Simulation summary

[r²SCAN] layered hexagonal phase of Al0.75Sc0.25N with a gallium cation fraction of 8.33%, constrained to stay flat, clamped to the wurtzite phase's (0001) plane at +2% biaxial strain, one quasi-random Al32Sc12Ga4N48 cell (remark: the same calculation in HSE06 missed its lab check): calculated band gap Eg (counting any defect levels) = 2.15 eV
[rev-vdW-DF2] CHCH(C)O adsorbate on Rh(211): net atoms-in-molecules (AIM) charge of the adsorbate = -0.83 e, work function change upon adsorption at one adsorbate per 1.07 nm² = -0.01 eV, highest unscaled harmonic adsorbate frequency ω_max = 2916 1/cm
[r²SCAN] gallium zinc oxide (amorphous, 1 Ga per 2 Zn), Zn atom (bonded to 3 O; to 4 O without the defect; 1.85 Å from the defect) at an O vacancy holding one H (charge -1; as H on metal; the missing O was bonded to 1 Ga and 3 Zn; nearest metals Zn at 1.5 Å, Zn at 1.6 Å, Zn at 1.8 Å, Zn at 2.0 Å and Zn at 3.3 Å) (remark: not checked against measurements; a learned potential made the glass; metals trap two of the electrons, and in HSE06 such forms are almost never as stable as charge +1; without the cell's charged background, about 0.2 eV higher per unit of positive charge; with the core hole its sign may differ): Zn 1s binding energy shift without final-state effects, relative to the Zn average in the defect-free film = 0.55 eV, defect-induced initial-state shift in the Zn 1s binding energy of the same atom = 0.80 eV
[r²SCAN-D4/SMD//B3LYP-D4] aqueous-phase scission of the tin–oxygen bond in Sn(OH)3-OSn(OH)3 (a molecular model for SnO2) by the F⁻ ion, no further explicit waters, etchant at 1 mol/L, a path on which the metal first binds the new group (remark: this method missed its lab check; the metal has fewer neighbors than in many solids, so may react far more easily than its film; the metal may hold too few waters; with so few waters the separated reactants lie too high, so the etchant seems too reactive; ωB97M-V's barriers on metals are below measured ones; forms with a further bridge, which can be much lower, were left out): activation free energy at 25 °C (largest rise from the reactants or any earlier minimum) = 104.6 kJ/mol, log10 k (Eyring, per bond, k in s⁻¹, 25 °C, 1 M etchant) = -5.5
[r²SCAN on r²SCAN+rVV10 geometries] p(2×1)-O/Mo(110) (0.5 ML, threefold hollow), surface Mo atom (bonded to 2 O and 10 Mo, and to O of the adsorbate; 1.1 Å below the adsorbate-free surface's top heavy atom) beside intact adsorbed HCOOH, coverage 0.89 per nm² (remark: at best metastable, as a reacted form is lower): initial-state Bader charge of Mo (no core hole) = 0.74 e, net Bader charge of the core-ionized molybdenum atom, core-hole charge included = 0.29 e
[r²SCAN-D4//PBE0-D3(BJ)] gas-phase reaction InEt2(hmds) + NH3 → InEt2(NH2) + SiMe3(NHSiMe3), hmds: bis(trimethylsilyl)amido (remark: not checked against measurements; the saddle lies below the separated products; the barrier from the reactants' complex may be much higher): one-step barrier height in enthalpy at 298 K with respect to the free reactants = -8.2 kJ/mol
[HSE06 on r²SCAN geometries] 4H-SiC (P63mc) with Sb on 2.78% of the C sites (1.3×10²¹ cm⁻³), periodic array of neutral dopants, site beside 4 Si (hexagonal), at the undoped r2SCAN lattice, site symmetry 3m, no spin-orbit coupling (remark: this method missed its lab check; another form is close in energy, and other methods may prefer it): m*e,opt of the undoped host in the RBA at matched carrier density = 0.433 m₀, unscreened plasma energy of the undoped host in the rigid-band approximation at the same electron concentration = 2.07 eV
[r²SCAN] wurtzite Al0.83Sc0.17N with La on 4.17% of the cation sites, stress-free, one quasi-random Al38Sc8La2N48 cell (remark: not checked against measurements): a-axis length = 3.216 Å, c-axis lattice parameter = 5.078 Å
[r²SCAN+rVV10] clean Si-Co-Si trilayer-terminated CoSi2(111), O atom (bonded to 2 Si and Co of the surface) of reacted O3 (split into 2 × O (on Si) and O (on Co and Si)), coverage 0.91 per nm² (remark: other products may be lower): shortest O(adsorbate)–Si(surface) bond length = 1.66 Å, O-Si bond length to surface (max) = 1.76 Å, bond length between adsorbate O and surface Co = 1.99 Å, vertical position with respect to the top non-H surface atom prior to adsorption = 0.0 Å
[r²SCAN+rVV10] freestanding Hf0.5Zr0.5O2 membrane with (010) faces and 6 cation layers, derived from the antipolar orthorhombic Pbca polymorph, indexed on a 10.0 × 5.2 × 5.1 Å cell, Hf and Zr in alternate planes, bare (remark: the same calculation in HSE06 missed its lab check; the k-mesh can miss a band edge): ionization energy (IE) from the bulk VBM to the higher of the two faces' vacuum levels = 9.11 eV, bulk-referenced ionization potential on the side with the lower vacuum level = 8.21 eV
[ωB97M-V//ωB97X-D3(BJ)] gaseous SiF3(NHMe), name: trifluoro(methylamino)silane (remark: the ion is at best metastable): silicon 3p content of the orbital containing the added electron in the relaxed negative ion = 34 %, silicon 3s content of the orbital containing the added electron in the relaxed negative ion = 29 %, fluorine 2p content of the orbital containing the added electron in the relaxed negative ion = 18 %, contribution from outside the free atoms' occupied shells to the extra electron's orbital in the optimised anion = 10 %, RMS orbital radius of the additional electron in the relaxed negative ion = 1.8 Å
[r²SCAN on r²SCAN+rVV10 geometries] (111) surface of TiN with a full oxygen overlayer where the next nitrogen layer would lie and hydrogen on every third oxygen atom, intact adsorbed NH2, coverage 1.08 per nm² (remark: an idealized termination; at best metastable, as a reacted form is lower; a bond of the surface opens): Φ (with adsorbate) = 2.85 eV
[r²SCAN+rVV10] 180° ferroelectric domain wall lying in the (10-10) plane of wurtzite LiI, the zigzag inversion boundary IDB*, at -3% biaxial strain across the polar axis: mean bond length dav of Li away from the domain wall = 2.723 Å, average bond length of Li at the domain wall = 2.720 Å, ⟨d(Li)⟩, saddle point of wall motion = 2.699 Å
[r²SCAN] ScOsGe in P-62m: unit cell dimension a = 6.967 Å, c-axis lattice parameter = 3.439 Å; vs experimental value: a = 6.928 Å
[r²SCAN-D4//ωB97X-D3(BJ)] the gas-phase dissociative ionization e⁻ + TiCl2(NH2) → TiCl(NH2)⁺ + Cl + 2 e⁻ (remark: not checked against measurements): thermochemical threshold Eth(0 K) = 12.08 eV
[HSE06-D3(BJ)//r²SCAN+rVV10] OH-terminated amorphous HfO2 (6.7 OH nm⁻²), reaction O-H* + HfCp2Me2 → O-Hf(C5H5)Me2* + CpH (HfCp2Me2 = bis(cyclopentadienyl)dimethylhafnium) at a full inhibitor layer of bis(dimethylamino)dimethylsilane (bound by SiMe2(NMe2)2 + H* → SiC4H12N* + C2H7N; 1.7 per nm²), less one molecule per cell,, 1.19 nm² cell (remark: not checked against measurements; one patch of a glass that a learned potential made): overall reaction energy, separated reactants to separated products = -0.62 eV
[rev-vdW-DF2//r²SCAN+rVV10] amorphous Si3N4, surface groups: 4.3 NH2/nm² + 4.3 NH/nm², reaction [C2H3O2]* + MoCl5 → Cl* + [C2H3O2]MoCl4 at a full inhibitor layer of acetic acid (bound by AcOH + NH2* → C2H3O2* + NH3; 4.3 per nm²), less one molecule per cell,, 1.16 nm² cell (remark: not checked against measurements; its edge-sharing tetrahedra may be unusually reactive; one patch of a glass that a learned potential made; the slab has a lower form): apparent barrier (transition state vs. separated reactants) = 0.96 eV, activation energy Ea referenced to the adsorbed state = 2.10 eV, overall reaction energy, separated reactants to separated products = -0.12 eV
[ωB97M-V//r²SCAN+rVV10] (010) YF3, ligand transfer F* + Hhfac → hfac* + HF, which hands hfac to a top Y atom (originally bonded to 8 F), 1.66 nm² cell (remark: r2SCAN+rVV10 missed its lab check on barriers): activation energy Ea, referenced to the adsorbed state = 0.74 eV, energy of the transition state relative to the isolated reactants = -0.54 eV, barrier for the reverse step, starting from the adsorbed products = 0.08 eV
[r²SCAN] amorphous Ga2O3, O atom (bonded to 2 Ga; 3.15 Å from the defect) at an O vacancy (charge 0; the missing O was bonded to 4 Ga; nearest metals Ga at 1.5 Å, Ga at 1.8 Å, Ga at 2.3 Å, Ga at 2.3 Å and Ga at 3.4 Å) (remark: not checked against measurements; a learned potential made the glass; with the core hole its sign may differ): O 1s binding energy shift without final-state effects, relative to the O average in the defect-free film = -0.92 eV, defect-induced initial-state shift in the O 1s binding energy of the same atom = -0.45 eV
[HSE06-D3(BJ)//r²SCAN+rVV10] (2×1)-reconstructed Si(100) carrying one F on every dimer atom, etch step (*Si)2(*SiF)GeF + F2(g) → (*Si)2GeF2 + *SiF2 (F2 breaking the Ge-Si dimer bond; Ge in place of the reacting Si atom), 1.18 nm² cell (remark: not checked against measurements): reaction energy referenced to the separated reactants = -7.36 eV
[r²SCAN ΔSCF on r²SCAN+rVV10 geometries] bare RuAl(110), Si atom (in C6H15O3Si; bonded to 3 O, and to Ru of the surface) of reacted Si(OEt)4 (split into C6H15O3Si (on Al and Ru) and C2H5O (on Al and Ru)), coverage 1.00 per nm² (remark: its lab check passed, but had no case like this; other products may be lower): BE(Si 2p3/2) relative to the Fermi edge with single-line experimental calibration = 101.33 eV
[ωB97M-V//ωB97X-D3(BJ)] gas-phase dissociation Ti(OMe)4(OH2)⁺ → Ti(OMe)4⁺ + H2O (remark: not checked against measurements): ΔE of dissociation at 0 K = 0.83 eV
[binary-encounter-Bethe (BEB) theory on Hartree-Fock orbitals with an ωB97M-V threshold] gaseous HfF2(NH3), name: amminedifluorohafnium (remark: not checked against measurements; Hartree-Fock's electronic state may differ from DFT's; the spin-orbit correction may lower a closed shell slightly too much): maximum of the total ionization cross section σ_ion(E) for electron collisions = 9.64 Å², electron impact energy at maximum σ_ion = 78 eV
[r²SCAN] Σ11 (113)[1-10] symmetric tilt grain boundary in bcc W: closest W-W approach = 2.53 Å